First-principles data

antifluorite lithium selenide (uniaxial ε_[111] = +2%, ε⊥ = 0) was studied in GW (G0W0@PBE), where its calculated band gap Eg equals 4.4 eV.
Within DFT (PBE), rhombohedral aluminum carbide is found to have a calculated band gap Eg of 1.5 eV. When it is measured, the band gap is 2.3 eV (single crystal, optical absorption).
Within DFT (PBE), lanthanum yttrium oxide (space group No. 156) is found to have a calculated band gap Eg of 4.0 eV.
alpha-calcium fluoride was studied in PW91, where its calculated band gap Eg equals 7.5 eV. In experiments on it, the band gap is 12.5 eV.
Within optB88-vdW, Nb2ZrC3 (space group P-3m1) (on the lattice of Hf2ZrC3) is found to have a calculated band gap Eg of 0.0 eV.
rock-salt rubidium chloride (under an applied pressure of 0.5 GPa) was studied in GW (G0W0@LDA), where its calculated band gap Eg equals 7.9 eV. In experiments on RbCl (Fm-3m) at ambient pressure, the band gap is 8.3 eV.
Within r2SCAN meta-GGA, elpasolite cesium sodium yttrium chloride is found to have a calculated band gap Eg of 5.7 eV.
ZB gallium arsenide (-1% uniaxial deformation along [110]) was studied in GW (G0W0@PBEsol), where its calculated band gap Eg equals 1.3 eV. Experiment gives unstrained GaAs (zincblende, F-43m) a band gap of 1.43 eV.
barium mercury oxide (BaHgO2) (space group No. 166) (-0.5% isotropic strain within the (0001) plane) was studied in r2SCAN meta-GGA, where its calculated band gap Eg equals 2.7 eV.
Within HSE06 hybrid DFT, InBNP (space group P3m1) is found to have a calculated band gap Eg of 0.7 eV.
ordered Mg0.5Zn0.5O (space group No. 187) (+2% uniaxial deformation along [1-100]) was studied in GW (G0W0@PBEsol), where its calculated band gap Eg equals 3.0 eV. Experimentally, Mg0.5Zn0.5O (alloy) has a band gap of 4.5 eV (film).
gallium aluminum nitride (GaAl2N3) (space group No. 156) (-1% isotropic strain within the (0001) plane) was studied in HSE06 hybrid DFT, where its calculated band gap Eg equals 4.2 eV. As measured, GaAl2N3 (alloy, P63mc) has a band gap of 4.87 eV (film, optical transmittance and reflectance).
MgZnSe2 (space group R-3m) (+2.25% shear strain between [11-20] and [0001]) was studied in HSE06@PBE, where its calculated band gap Eg equals 1.1 eV.
rock-salt BaS (space group Fm-3m) was studied in GW (G0W0@PBE), where its calculated band gap Eg equals 3.6 eV. As measured, it has a band gap of 3.78 eV (rock salt, indirect).
Within PBE0, ordered Sc0.5Al0.5N (space group No. 123) is found to have a calculated band gap Eg of 2.5 eV.
Within HSEsol, O3-NaScO2 (space group R-3m) is found to have a calculated band gap Eg of 5.8 eV.
Within GW (G0W0@PBEsol), layered LiO2Rh (space group No. 166) (-3% isotropic strain within the (0001) plane) is found to have a calculated band gap Eg of 2.6 eV.
MgSeTe2Zn2 (space group No. 119) was studied in HSE06@PBE, where its calculated band gap Eg equals 2.3 eV.
Within TASK, calcium cadmium arsenide (CaCd2As2) (space group No. 164) is found to have a calculated band gap Eg of 1.5 eV.
Na3As-type sodium phosphide (-1% isotropic strain within the (0001) plane) was studied in HSE06@PBE, where its calculated band gap Eg equals 1.2 eV.
Within AM05, CNi3Zn (space group No. 221) is found to have a calculated band gap Eg of 0.0 eV.
Within GW (G0W0@PBE), Na2Te (space group Fm-3m) is found to have a calculated band gap Eg of 3.6 eV.
zinc-blende cadmium telluride (+1.5% isotropic strain within the (001) plane) was studied in GW (G0W0@PBE), where its calculated band gap Eg equals 1.3 eV. As measured, unstrained CdTe (F-43m) has a band gap of 1.5 eV (bulk).
Within HSE06@PBE, fluorite cadmium fluoride (+2.4% isotropic strain within the (001) plane) is found to have a calculated band gap Eg of 4.9 eV. Experimentally, unstrained CdF2 (cubic fluorite, Fm-3m) has a band gap of 8.0 eV.